First-principles data

Mn₂VO₄ [Cmc2₁] | r²SCAN | volume 10.0 A^3/atom
silicon(II) chloride [Pnma] | r2SCAN+rVV10 | formation energy per atom -1.18 eV/atom
Fe₂Ni₃S₂ [R-3m] | PBEsol | volume 12.6 A^3/atom
HfIr [Pnma] | PBE | volume 18.2 A^3/atom
K₃Nb₅O₁₀ [C2] | PBEsol | net magnetization 0.00 μ_B/atom
FeCrCl4 [P-1] | r2SCAN+U | net magnetization 0.00 μ_B/atom
rhombohedral barium metatitanate, spin polarisation off | r²SCAN | theoretical density 5.94 g/cm^3 | atomisation energy per atom 6.46 eV/atom; vs measured: BaTiO3 (tetragonal, P4mm): density 6.02 g/cm³ (calculated from crystal structure)
LaMn [Pm-3m] | r²SCAN | calculated E_gap 0.00 eV
KLaHf₂O₆ [I-42m] | r²SCAN | volume 13.6 A^3/atom
LiRuGe [Cmcm] | the RPA on formation and cohesion (on PBEsol's orbitals) | random-phase-approximation (RPA) formation energy -0.29 eV/atom | RPA cohesive energy 4.17 eV/atom
tetragonal BiOBr [P4/nmm] | r²SCAN | calculated E_gap 2.64 eV; vs measured: band gap 2.92 eV (experimental value quoted from Springer Materials)
LuY(BO₃)₂ [R-3] | PBE | formation energy per atom -3.07 eV/atom
KNaTe [Pnma] | PBE | formation energy per atom -1.01 eV/atom
KSbP₂Se₆ [P2₁] | r2SCAN+rVV10 | theoretical density 4.21 g/cm^3 | energy above the lowest-energy combination of other phases -26 meV atom⁻¹ | atomisation energy per atom 3.15 eV/atom
Cs2LiNbS4 [Fddd] | r2SCAN+rVV10 | energy above the lowest-energy combination of other phases -8 meV atom⁻¹
LiBaAs₃P₄ [P-1] | HSE06 | calculated smallest direct band-gap energy E_g,dir 2.11 eV